Calculated properties

When InGa2Al3P6 (Pm) (+1.5% biaxial strain in the (010) plane) is calculated with HSE06@PBE, the calculated minimum vertical band gap is 2.095 eV.
We ran hybrid DFT (HSE06) on tetragonal YPbPTe (P4/mmm, tetragonal) (remark: doubtful: the step to a band edge, which was taken from another method's bands, may not hold here) and found that its calculated minimum vertical band gap is 1.149 eV.
In the lab, GaAlO3 (alloy, R-3c) shows a band gap of 6.45 eV (film, XPS energy-loss onset). When monoclinic GaAlO3 (Cm, monoclinic) ((001)-plane biaxial strain: -3%) is calculated with GW (G0W0@PBEsol), the calculated minimum vertical band gap is 5.640 eV.
We ran HSEsol on monoclinic Ge2Bi2SeTe4 (Cm, monoclinic) and found that its calculated minimum vertical band gap is 0.383 eV.
When trigonal BaK2S2 (P-3m1, trigonal) is calculated with B3PW91, the calculated minimum vertical band gap is 4.354 eV.
Experiment gives AlSb (F-43m) a smallest direct gap of 2.3 eV (zincblende, 0 K, at zone centre). We ran DFT (PBE) on AlSb (F-43m) and found that its calculated minimum vertical band gap is 1.255 eV.
When orthorhombic Ca3In2As4 (Pnnm, orthorhombic) is calculated with PBE0@PBE, the calculated minimum vertical band gap is 1.444 eV.
We ran DFT (PBE) on orthorhombic Hf2ZrGeO8 (Pmm2, orthorhombic) (constrained to the Hf2ZrNbO8 lattice) and found that its calculated minimum vertical band gap is 0.836 eV.
In experiments on BeSe (zincblende, F-43m), the smallest direct gap is 5.5 eV (direct gap at zone centre). We ran GW (G0W0@PBE) on tetragonal beryllium selenide (P4_2/mnm, tetragonal) and found that its calculated minimum vertical band gap is 4.603 eV.
When cubic MgN2O6 (Pa-3, cubic) is calculated with AM05, the calculated minimum vertical band gap is 3.824 eV.
As measured, ZnS (zincblende, F-43m) has a band gap of 3.54 eV (300 K, direct). We ran GW (G0W0@PBE) on ZnS (P6422) and found that its calculated minimum vertical band gap is 2.800 eV.
We ran GW (G0W0@PBE) on monoclinic In2GeSiO7 (Cm, monoclinic) and found that its calculated minimum vertical band gap is 4.432 eV.